Simulation summary

| Compound | Symmetry | System | Functional | Remark | Result | observed |
|---|---|---|---|---|---|---|
| tetragonal SrSnO3 | I4/mcm | -3.6% uniaxial strain along [110] | HSE | - | unit-cell edge length a 5.595 Å; c-axis length 8.300 Å; D_calc 6.509 g cm⁻³; mean NN distance 2.139 Å; shortest O–neighbor distance in the first coordination shell 1.992 Å; distance from O to its farthest first-shell neighbor 2.075 Å | unstrained SrSnO3 (orthorhombic, Pnma): density 6.56 g/cm³ (powder, X-ray density) |
| WSBr4 | P-1, No. 2 | at a pressure of 2 GPa | HSE06+D3 | - | unit-cell edge length a 6.259 Å; lattice parameter b 6.990 Å; c-axis length 8.158 Å; D_calc 5.489 g cm⁻³; mean NN distance 2.321 Å; shortest Br–neighbor distance in the first coordination shell 2.421 Å | WSBr4 (P21/c) at ambient pressure: density 5.06 g/cm³ (single crystal, X-ray density, X-ray diffraction) |
| C2F6Hg2O6S2 | P-1 | - | r²SCAN+D3(BJ) | - | unit-cell edge length a 5.102 Å; lattice parameter b 5.189 Å; c-axis length 9.984 Å; D_calc 4.451 g cm⁻³; mean NN distance 1.480 Å; shortest F–neighbor distance in the first coordination shell 1.326 Å | - |
| Ge2SeTe | Pmn21, No. 31 | - | r²SCAN+rVV10 | - | unit-cell edge length a 3.971 Å; lattice parameter b 11.31 Å; c-axis length 4.640 Å; D_calc 5.606 g cm⁻³; mean NN distance 2.640 Å | - |
| Ni2Ag2In5Bi | P3m1, No. 156 | at a pressure of 1.5 GPa | r²SCAN | - | unit-cell edge length a 4.523 Å; c-axis length 11.71 Å; D_calc 8.938 g cm⁻³; mean NN distance 2.752 Å; shortest In–neighbor distance in the first coordination shell 2.633 Å; distance from In to its farthest first-shell neighbor 3.466 Å | - |
| NiNb2S4Se2 | C2/m, No. 12 | - | r²SCAN+D3(BJ) | - | unit-cell edge length a 12.10 Å; lattice parameter b 3.312 Å; c-axis length 9.837 Å; D_calc 4.988 g cm⁻³; mean NN distance 2.342 Å; angle between the a and c axes of the conventional cell 116.4 degrees | - |
| WIr3Co2 | C2/m, No. 12 | - | GGA-PBEsol | - | unit-cell edge length a 8.706 Å; lattice parameter b 2.678 Å; c-axis length 7.474 Å; D_calc 18.41 g cm⁻³; mean NN distance 2.612 Å; angle between the a and c axes of the conventional cell 114.6 degrees | - |
| HgTe | P63/mmc | at 4 GPa | r²SCAN | - | unit-cell edge length a 4.769 Å; c-axis length 6.547 Å; D_calc 8.451 g cm⁻³; mean NN distance 2.754 Å; mean distance d_avg of the 3 nearest atoms from the Hg site 2.754 Å | HgTe (coloradoite, F-43m) at ambient pressure: density 8.07 g/cm³ (natural mineral) |
| CsMg4SbAs2 | P4/mmm | - | HSE | - | unit-cell edge length a 4.558 Å; c-axis length 11.16 Å; D_calc 3.595 g cm⁻³; mean NN distance 2.845 Å; shortest Mg–neighbor distance in the first coordination shell 2.633 Å; distance from Mg to its farthest first-shell neighbor 3.223 Å | - |
| V4CdO10 | Amm2 | +0.75% uniaxial strain along [001] | r²SCAN | - | unit-cell edge length a 11.29 Å; lattice parameter b 3.603 Å; c-axis length 10.91 Å; D_calc 3.563 g cm⁻³; mean NN distance 1.758 Å; shortest Cd–neighbor distance in the first coordination shell 2.206 Å | - |
| Co2SiGe | Cm, No. 8 | uniaxial strain ε = -1.6% along [001] | r²SCAN | - | unit-cell edge length a 11.25 Å; lattice parameter b 3.692 Å; c-axis length 4.753 Å; D_calc 7.481 g cm⁻³; mean NN distance 2.331 Å; shortest Si–neighbor distance in the first coordination shell 2.315 Å | - |
| YSc3Pd8Cu4 | Immm, No. 71 | uniaxial strain ε = +0.75% along [001] | r²SCAN | - | unit-cell edge length a 5.803 Å; lattice parameter b 7.394 Å; c-axis length 11.71 Å; D_calc 8.789 g cm⁻³; mean NN distance 2.731 Å; shortest Cu–neighbor distance in the first coordination shell 2.707 Å | - |
| Na5NpO6 | C2/m | +1.5% biaxial strain in the (100) plane | r²SCAN | - | unit-cell edge length a 5.756 Å; lattice parameter b 10.09 Å; c-axis length 5.798 Å; D_calc 4.725 g cm⁻³; mean NN distance 2.172 Å; shortest O–neighbor distance in the first coordination shell 1.997 Å | Na5NpO6 (C2/m): a = 5.829, b = 9.996, c = 5.758 Å (298 K, powder X-ray diffraction, on the paper's own axes) |
| CoCu2Al4 | C2/m, No. 12 | biaxial ε_∥ = +2%, (001) plane | r²SCAN | - | unit-cell edge length a 8.504 Å; lattice parameter b 2.830 Å; c-axis length 7.791 Å; D_calc 5.210 g cm⁻³; mean NN distance 2.543 Å; shortest Cu–neighbor distance in the first coordination shell 2.612 Å | - |
| Pb4SSe2Te | P4/mmm | - | GGA-PBEsol | - | unit-cell edge length a 4.351 Å; c-axis length 12.29 Å; D_calc 8.184 g cm⁻³; mean NN distance 3.001 Å | - |
| Sr2Zn4GeSi3 | P-4m2 | +2% biaxial strain in the (001) plane | r²SCAN | - | unit-cell edge length a 4.387 Å; c-axis length 10.37 Å; D_calc 4.939 g cm⁻³; mean NN distance 2.676 Å; shortest Ge–neighbor distance in the first coordination shell 2.598 Å; distance from Ge to its farthest first-shell neighbor 2.598 Å | - |
| Mg2BeZn2Te5 | I-4m2, No. 119 | uniaxial strain ε = -2.4% along [110] | HSE | doubtful: the cell may not be fully relaxed | unit-cell edge length a 4.288 Å; c-axis length 31.55 Å; D_calc 4.733 g cm⁻³; mean NN distance 2.639 Å; shortest Be–neighbor distance in the first coordination shell 2.511 Å; distance from Be to its farthest first-shell neighbor 2.511 Å | - |
| CrB-type VB | - | uniaxial strain ε = -1.5% along [100] | r²SCAN | - | unit-cell edge length a 2.988 Å; lattice parameter b 8.031 Å; c-axis length 2.969 Å; D_calc 5.756 g cm⁻³; mean NN distance 2.004 Å; shortest B–neighbor distance in the first coordination shell 1.792 Å | VB (Cmcm): a = 3.062, b = 8.05, c = 2.973 Å (295 K, diffraction, on the paper's own axes); unstrained VB (Cmcm): density 5.6 g/cm³ |
| ZrTiSe2H2Br2 | R3m, No. 160 | biaxial ε_∥ = -2.25%, (0001) plane | HSE06+D3 | - | unit-cell edge length a 3.399 Å; c-axis length 41.50 Å; D_calc 5.504 g cm⁻³; mean NN distance 2.304 Å; shortest Se–neighbor distance in the first coordination shell 2.562 Å; distance from Se to its farthest first-shell neighbor 2.695 Å | - |
| HfTiSi4 | F222, No. 22 | biaxial ε_∥ = -2.4%, (001) plane | r²SCAN | - | unit-cell edge length a 4.794 Å; lattice parameter b 8.220 Å; c-axis length 8.780 Å; D_calc 6.502 g cm⁻³; mean NN distance 2.578 Å; shortest Si–neighbor distance in the first coordination shell 2.561 Å | - |
| InB7P6As2 | P3m1 | +0.8% biaxial strain in the (0001) plane | r²SCAN+D3(BJ) | - | unit-cell edge length a 3.202 Å; c-axis length 24.79 Å; D_calc 3.971 g cm⁻³; mean NN distance 2.021 Å; shortest P–neighbor distance in the first coordination shell 1.946 Å; distance from P to its farthest first-shell neighbor 1.979 Å | - |
| Sc2In2GaN5 | R3m, No. 160 | at a pressure of 10 GPa | GGA-PBEsol | - | unit-cell edge length a 3.156 Å; c-axis length 37.89 Å; D_calc 7.001 g cm⁻³; mean NN distance 2.196 Å; shortest Sc–neighbor distance in the first coordination shell 2.193 Å; distance from Sc to its farthest first-shell neighbor 2.199 Å | - |
| HfFeNi6 | P4/mmm, No. 123 | uniaxial strain ε = -1% along [001] | GGA-PBEsol | - | unit-cell edge length a 5.118 Å; c-axis length 3.517 Å; D_calc 10.57 g cm⁻³; mean NN distance 2.480 Å; shortest Hf–neighbor distance in the first coordination shell 2.559 Å; distance from Hf to its farthest first-shell neighbor 2.583 Å | - |
| WTiMo2S8 | Imm2, No. 44 | - | r²SCAN+D3(BJ) | - | unit-cell edge length a 3.194 Å; lattice parameter b 24.37 Å; c-axis length 5.580 Å; D_calc 5.200 g cm⁻³; mean NN distance 2.400 Å; shortest Mo–neighbor distance in the first coordination shell 2.406 Å | - |
| KAsHf2O6 | Amm2, No. 38 | at a pressure of 6 GPa | r²SCAN | - | unit-cell edge length a 8.057 Å; lattice parameter b 5.635 Å; c-axis length 5.839 Å; D_calc 7.103 g cm⁻³; mean NN distance 2.028 Å; shortest O–neighbor distance in the first coordination shell 1.767 Å | - |
| CuO | R3m, No. 160 | biaxial ε_∥ = +2.4%, (0001) plane | r²SCAN | - | unit-cell edge length a 3.193 Å; c-axis length 23.19 Å; D_calc 5.805 g cm⁻³; mean NN distance 1.934 Å; shortest O–neighbor distance in the first coordination shell 1.931 Å; distance from O to its farthest first-shell neighbor 1.955 Å | unstrained CuO (tenorite, C2/c): density 6.509 g/cm³ (299 K, X-ray density) |
| PdGeS3 | C2/m | - | r²SCAN+rVV10 | - | unit-cell edge length a 14.17 Å; lattice parameter b 3.462 Å; c-axis length 9.098 Å; D_calc 4.282 g cm⁻³; mean NN distance 2.252 Å; angle between the a and c axes of the conventional cell 106.9 degrees | a = 14.217, b = 3.453, c = 9.079 Å (cell quoted from ICSD entry 408505, on the paper's own axes); PdGeS3 (monoclinic): density 4.298 g/cm³ (X-ray density) |
| W4S3Se5 | Pm, No. 6 | biaxial ε_∥ = -1.6%, (001) plane | r²SCAN+D3(BJ) | - | unit-cell edge length a 5.536 Å; lattice parameter b 3.197 Å; c-axis length 12.92 Å; D_calc 8.909 g cm⁻³; mean NN distance 2.448 Å; shortest Se–neighbor distance in the first coordination shell 2.512 Å | - |
| Cd2Ge2As3P | C2 | - | r²SCAN | - | unit-cell edge length a 12.60 Å; lattice parameter b 5.948 Å; c-axis length 5.906 Å; D_calc 5.290 g cm⁻³; mean NN distance 2.439 Å; angle between the a and c axes of the conventional cell 117.4 degrees | - |
| Pb5Ge3O8 | I4mm | - | r²SCAN | - | unit-cell edge length a 7.620 Å; c-axis length 9.788 Å; D_calc 8.074 g cm⁻³; mean NN distance 2.116 Å | - |
| NbW3S3Se5 | P3m1, No. 156 | biaxial ε_∥ = -1%, (0001) plane | r²SCAN+D3(BJ) | - | unit-cell edge length a 3.259 Å; c-axis length 25.46 Å; D_calc 8.053 g cm⁻³; mean NN distance 2.487 Å; shortest Se–neighbor distance in the first coordination shell 2.521 Å; distance from Se to its farthest first-shell neighbor 2.531 Å | - |
| Sr3As2 | P-3m1, No. 164 | - | GGA-PBEsol | - | unit-cell edge length a 5.213 Å; c-axis length 6.729 Å; D_calc 4.327 g cm⁻³; mean NN distance 3.135 Å; shortest Sr nearest-neighbor distance 3.084 Å | - |